## silver gold telluride (AgAuTe) (space group Cmcm), uniaxially strained by -3% along [001]
PBE results
average volume per atom: 25.9 Å^3/atom

## intermetallic SmW3Ni9 (space group Imm2)
PBE results
average volume per atom: 13.3 Å^3/atom

## indium telluride (InTe) (space group R3m)
PBE+D4 results
average volume per atom: 35.5 Å^3/atom
experiment: InTe (Fm-3m): volume = 29.22 Å³/atom (diffraction)

## WZ InP
r²SCAN+D4 results
average volume per atom: 25.5 Å^3/atom
experiment: InP (F-43m): volume = 25.03 Å³/atom (diffraction)